According to LDA, cubic Ba2PSbO6 in Fm-3m, #225 (remark: doubtful) has a hole mass (harmonic mean over directions) of 0.928 m_e.

At the PET-OMat-S (machine-learned potential) level, Ga2ScN3 in P63mc shows an elastic constant C44 of 51.36 GPa, a Poisson's ratio (Hill average) of 0.297, a longitudinal speed of sound in a polycrystal of 7.019 km/s, a transverse speed of sound in a polycrystal of 3.773 km/s and an elastic Debye temperature of 537.0 K.

According to PET-MAD-S 1.6 (machine-learned potential), rhombohedral nickel(II) sulfide (+1% biaxial strain in the (0001) plane) has a volume of 13.8 Å³/atom. In the lab, unstrained NiS (R3m) shows a volume of 13.96 Å³/atom (diffraction).

At the LDA level, cubic sodium tantalate (at 8 GPa) shows a volume of 11.7 Å³/atom. Experimentally, NaTaO3 (Pm-3m) at ambient pressure has a volume of 12.15 Å³/atom (diffraction).

At the PBE+D3(BJ) level, monoclinic HfSnCl8 in P2, #3 shows a volume of 27.3 Å³/atom.

At the GGA-PBE level, rhombohedral ordered Cd0.5Zn0.5S0.5Se0.5 in R3m, #160 shows a formation energy of -0.68 eV/atom.

According to vdW-DF2, orthorhombic AuHgSn8 in C222, #21 (+1.6% uniaxial strain along [100], other dimensions held) has a calculated band gap of 0.00 eV.

According to GGA-PBEsol, a two-dimensional structure of TiMoTe4 has a mean distance to the nearest neighbour of 2.723 Å, a height between the outermost atoms of 3.718 Å, a lattice constant a of 3.372 Å, a lattice constant b of 6.282 Å and a mean distance from the Ti site to its 6 nearest neighbours of 2.748 Å.

According to PBE+D3(BJ), hexagonal TaSnMo2Se8 in P-6m2, #187 has a calculated band gap of 0.00 eV.

At the GGA-PBE level, zinc-blende indium nitride (-3% biaxial strain in the (001) plane) shows an energy relative to the unstrained cell of 12.93 meV/atom and a mean in-plane stress, positive in tension of -4.358 GPa.

At the LDA level, cubic Cr6Cu2CN in Fm-3m, #225 (+3.6% biaxial strain in the (111) plane) shows a calculated band gap of 0.00 eV.

At the GGA-PBEsol level, cubic PbSe (lead selenide) in Fm-3m, #225 (on the lattice of PbS) shows a bulk modulus of 82 GPa. As measured, unstrained PbSe (clausthalite, Fm-3m) has a bulk modulus of 54 GPa.

According to MACE-MPA-0 (machine-learned potential), alpha′-Ag3In (+3% uniaxial strain along [001]) has an energy relative to the unstrained cell of 1.755 meV/atom and a uniaxial stress, positive in tension of 1.042 GPa.

At the MACE-MPA-0 (machine-learned potential) level, B1 magnesium sulfide (+1.5% biaxial strain in the (001) plane) shows a volume of 18.1 Å³/atom. In the lab, unstrained MgS (Fm-3m) shows a volume of 17.61 Å³/atom (diffraction).

At the GGA-PBEsol level, trigonal LaYO3 (lanthanum yttrium oxide) in P3m1, #156 (at 5 GPa) shows a lattice constant a of 3.753 Å, a lattice constant c of 5.781 Å, a density of 6.494 g/cm³, a mean distance to the nearest neighbour of 2.288 Å, a shortest distance from O to its first shell of neighbours of 2.184 Å and a longest distance from O to its first shell of neighbours of 3.043 Å.

At the GGA-PBEsol level, monoclinic ordered Ge0.4Si0.6 in Cm, #8 (-1% biaxial strain in the (010) plane) (remark: doubtful: the gap is so narrow that the bands may be inverted) shows a hole mass (harmonic mean over directions) of 0.169 m_e.

At the GGA-PBEsol level, tetragonal GdSb (gadolinium antimonide) in I4/mmm, #139 shows a density of states within about 0.4 eV of the Fermi level of 0.341 states/eV per atom and a largest spin moment on one atom of 6.787 μB.

According to GGA-PBE, β-molybdenum digermanide (-1% biaxial strain in the (001) plane) has a lowest optical phonon at the zone centre (negative if imaginary) of 180.5 cm⁻¹.

At the GGA-PBEsol level, KYCoO3 in Imm2 shows a volume of 12.7 Å³/atom.

According to GGA-PBEsol, a two-dimensional structure of ordered GaSe0.5S0.5 (+3% biaxial strain in its plane) has a calculated smallest direct gap of 1.762 eV.

According to GGA-PBEsol, alpha-germanium nitride (+2.4% uniaxial strain along [0001]) has a calculated smallest direct gap of 2.277 eV.

According to GGA-PBE, trigonal Li2FeO2 in P-3m1, #164 (on the lattice of Li2MnO2) has a density of states within about 0.2 eV of the Fermi level of 0.360 states/eV per atom, a spin polarisation near the Fermi level of -100 % and a largest spin moment on one atom of 3.544 μB.

At the GGA-PBE level, cubic ordered Na0.75Rb0.25F in Pm-3m, #221 shows a density of 2.860 g/cm³, a mean distance to the nearest neighbour of 2.557 Å and a lattice constant a of 5.115 Å.

According to Stillinger-Weber (force field), Zn2SSe in P-4m2 (-2.4% biaxial strain in the (001) plane) has a volume of 21.0 Å³/atom.

According to GGA-PBE, monoclinic ordered Cd0.5Zn0.5Se0.5Te0.5 in Pm, #6 (+1% biaxial strain in the (001) plane) has an electron effective mass of 0.06 m_e.

According to HSE, tetragonal CdI2 (cadmium iodide) in P42/nmc, #137 has a calculated smallest direct gap of 3.170 eV. Experiment gives CdI2 (P63mc) a smallest direct gap of 3.8 eV (at an unstated temperature, by optical reflectivity, on a single crystal).

According to r²SCAN, beta-LiAg in Pm-3m, #221 (remark: doubtful: it includes the strain energy of another functional's geometry) has a formation energy of -0.16 eV/atom.

According to GGA-PBE, Sr2PtWO6 in I4/m has a volume of 14.0 Å³/atom.

At the GGA-PBE level, trigonal Ga3PSb2 in P3m1, #156 (at 4.5 GPa) shows a volume of 24.9 Å³/atom.

At the SevenNet-l3i5 (machine-learned potential) level, hexagonal ordered HgS0.5Se0.5 in P63mc, #186 shows a volume of 29.0 Å³/atom.

At the GGA-PBEsol level, trigonal CuCd2ZnO4 in P3m1, #156 shows a density of states within about 0.2 eV of the Fermi level of 0.470 states/eV per atom, a spin polarisation near the Fermi level of -53.13 % and a largest spin moment on one atom of 0.313 μB.

At the GGA-PBE level, Ga2PSb in P-4m2 shows a volume of 25.2 Å³/atom.